We ran the RPA on the bulk modulus (on r2SCAN's orbitals) on InZr4N3 [P63/mmc] and found that its bulk modulus K calculated within the RPA is 190 GPa. In experiments on SnSe (Fm-3m), the volume is 27.27 Å³/atom (diffraction). When rock salt tin(II) selenide [Fm-3m] is calculated with r2SCAN+rVV10, the atomic volume is 26.8 Å3/atom.